zinc selenite (Pbca, No. 61) by SCAN → lattice constant a 6.204 Å, lattice constant b 11.966 Å, lattice constant c 7.199 Å [measured: a = 6.225, b = 11.976, c = 7.188 Å (diffraction, on the paper's own axes)]